First-principles data

| Crystal | Space group | Case | Theory | Remark | Result | observed |
|---|---|---|---|---|---|---|
| Y2Rh3Sn5 | P2_1 | cadmium substituting for tin (Cd_Sn) (site 5 of 5), 1 in 20 | PET-OMat-S (machine-learned potential) | - | substitution energy E_sub 0.93 eV | - |
| Ag4CuS2(0001) surface | R-3m | 14.2 Å film | BEEF-vdW | - | work function 4.81 eV | - |
| CaMg5AlIn | C2/c | - | HSE06 hybrid DFT | - | cell volume per atom 23.8 Å³ per atom | - |
| ordered In0.6Al0.4P | Cm | lead substituting for aluminum (Pb_Al) (site 1 of 2), 1 in 6 | HSE06 hybrid DFT | doubtful: the k-mesh, or the interpolation on it, may be too coarse | total spin moment per cell 1 Bohr magnetons; maximum site-projected spin moment 0.107 Bohr magnetons | - |
| Ca2TiPt3Si4 | P-4m2 | neutral missing silicon atom (v_Si) (site 1 of 3), 40-atom cell | HSE06 hybrid DFT | - | DOS within ~0.4 eV of EF 0.374 states/eV per atom | - |
| Pb2CdO2I2 | - | nitrogen substituting for oxygen (N_O) in a sheet, 1 in 10 | HSE06 hybrid DFT | - | EA 4.79 eV | - |
| MgAl2O4 | Cmcm | arsenic substituting for aluminum (As_Al), 1 in 20 | HSE06 hybrid DFT | - | calculated largest spacing between adjacent energy levels near the Fermi level 5.094 eV; calculated HOMO-LUMO energy gap ΔEHL 5.094 eV | - |
| Ba2ScPd4Sb3 | C222 | - | DFT (PBEsol) | - | DOS within ~0.4 eV of EF 0.560 states/eV per atom | - |
| ordered Ag2Te1.5Se0.5S | Cm | - | PET-OMat-S (machine-learned potential) | - | Voigt–Reuss–Hill shear modulus 7.54 GPa; Young's modulus (Voigt–Reuss–Hill average) 21.29 GPa; highest Γ-point phonon frequency of the simulation cell 291.9 cm^-1; ΔH_mix relative to Ag2Te2S (C2/m) and Ag2Se2S (C2/m) -0.249 meV/atom; ν_VRH 0.412; longitudinal wave speed cL in a polycrystal 2.927 km s⁻¹ | - |
| SrAgP | P6_3/mmc | - | r2SCAN meta-GGA | - | cell volume per atom 23.3 Å³ per atom | volume 23.09 Å³/atom (diffraction) |
| V2Ti2O7 | P-1 | - | DFT (PBEsol) | - | ΔEf -2.69 eV/atom | - |
| Cd2BiSbO6 | R3 | - | HSE06 hybrid DFT | - | c44 32.74 GPa; ΔH_mix relative to CdBiO3 (R3) and CdSbO3 (R3) -147.4 meV/atom; ν_VRH 0.346; longitudinal wave speed cL in a polycrystal 4.711 km s⁻¹; aggregate shear-wave velocity VS 2.286 km s⁻¹; θD from elastic constants 319.6 K | - |